Volume: theory against experiment

GdPd3 (Pm-3m): calculated: DFT (PBEsol) 16.91 Å³/atom; DFT-LDA 16.37 Å³/atom; PBE0 17.52 Å³/atom | lab: 16.98 Å³/atom (diffraction)
C8H10K2N2Zn (C2/c): calculated: r2SCAN+rVV10 13.06 Å³/atom | lab: 14.08 Å³/atom (170 K, diffraction)
NaHF2 (R-3m): calculated: DFT (PBEsol) 11.92 Å³/atom; HSE06 hybrid DFT 11.99 Å³/atom; DFT (PBE) 12.51 Å³/atom | lab: 11.98 Å³/atom (diffraction)
schaurteite (Ca3Ge(SO4)2(OH)6·3H2O): calculated: r2SCAN meta-GGA 9.64 Å³/atom | lab: 9.71 Å³/atom (296 K, diffraction)
brüggenite (Ca(IO3)2·H2O): calculated: r2SCAN meta-GGA 13.26 Å³/atom; r2SCAN0 13.08 Å³/atom | lab: 13.27 Å³/atom (diffraction)
LiFe6Ge5 (R-3m): calculated: r2SCAN meta-GGA 13.4 Å³/atom | lab: 13.38 Å³/atom (diffraction)
Er(SO4)(OH) (P21/c): calculated: r2SCAN meta-GGA 10.77 Å³/atom | lab: 10.92 Å³/atom (90 K, diffraction)
LuCoO3 (Pnma): calculated: r2SCAN+U+rVV10 11.62 Å³/atom | lab: 10.01 Å³/atom (diffraction)
CaAuGe (Pnma): calculated: r2SCAN meta-GGA 21.01 Å³/atom | lab: 20.76 Å³/atom (diffraction)
Li3Ga2 (R-3m): calculated: SevenNet-0 (machine-learned potential) 15.24 Å³/atom; DFT (PBE) 15.48 Å³/atom; r2SCAN meta-GGA 14.88 Å³/atom | lab: 15.30 Å³/atom (diffraction)
CaAu2 (Imma): calculated: DFT (PBE) 23.02 Å³/atom; r2SCAN meta-GGA 22.36 Å³/atom; HSE06 hybrid DFT 22.81 Å³/atom | lab: 21.88 Å³/atom (diffraction)
RbAl3P6O20 (C2221): calculated: r2SCAN meta-GGA 12.77 Å³/atom | lab: 12.64 Å³/atom (diffraction)
C2H10MoN2O10S2 (C2/c): calculated: r2SCAN+U+rVV10 8.99 Å³/atom | lab: 9.45 Å³/atom (293 K, diffraction)
Na3AlS3 (P21/c): calculated: r2SCAN meta-GGA 22.04 Å³/atom | lab: 22.22 Å³/atom (diffraction)
MgTe2O5 (Pbcn): calculated: DFT (PBEsol) 14.45 Å³/atom; DFT-LDA 13.82 Å³/atom; HSE06 hybrid DFT 14.64 Å³/atom | lab: 14.44 Å³/atom (295 K, diffraction)
K9Sm3Si12O32F2 (P-1): calculated: r2SCAN meta-GGA 15.39 Å³/atom | lab: 15.42 Å³/atom (294 K, diffraction)